DFT results

| Formula | Space group | Theory | Result | experiment |
|---|---|---|---|---|
| aurous sulfide (Au2S) | P4/nmm | r2SCAN+rVV10 | states at Fermi level with spin-orbit coupling 0.006 per eV per atom | - |
| sodium hydrogen fluoride (NaHF2) | Pnnm | r²SCAN | volume 11 Å³ per atom | NaHF2 (R-3m): volume 11.98 Å³/atom (diffraction) |
| CaBi2S4 | Pnma | r2SCAN+rVV10 | bulk over shear modulus 2.68; longitudinal sound speed 3.81 km/s; transverse sound speed 1.90 km/s; mean sound speed 2.13 km/s; Debye temperature 217 K; minimum lattice thermal conductivity 0.49 W/(m K) | - |
| LaMgCdGe2 (lanthanum magnesium cadmium germanide) | I-4m2 | r²SCAN | volume 23 Å³ per atom | - |